DFT results

Experiment gives GaLiSi (F-43m) a volume of 18.83 Å³/atom (diffraction). MACE-MPA-0+D3(BJ) (machine-learned potential) gives GaLiSi (F$\bar{4}$3m) a volume of 16 Å³ per atom. DFT (PBEsol) gives B2 AlCo (-2% [001] uniaxial strain) a volume of 11 Å³ per atom. DFT (PBEsol) gives CoLiTe$_{2}$ (R$\bar{3}$m) a volume of 21 Å³ per atom. Measurements on Ag3Sb (Pmm2) find a volume of 18.93 Å³/atom (diffraction). r2SCAN meta-GGA predicts that Ag$_{3}$Sb (P$\bar{3}$m1) has a volume of 20 Å³ per atom. Experimentally, La (Fm-3m) has a volume of 37.13 Å³/atom (diffraction). r2SCAN meta-GGA predicts that fcc La has a volume of 38 Å³ per atom. When CdS (F-43m) is measured, the volume is 24.81 Å³/atom (diffraction). DFT (PBEsol) gives zinc-blende CdS (F$\bar{4}$3m) a volume of 25 Å³ per atom. DFT (PBE) gives ScInN$_{2}$ (P3m1) a volume of 15 Å³ per atom. In the lab, AgMg (Pm-3m) at ambient pressure shows a volume of 18.16 Å³/atom (diffraction). DFT (PBEsol) gives β′-AgMg (external pressure of 10 GPa) a volume of 16 Å³ per atom.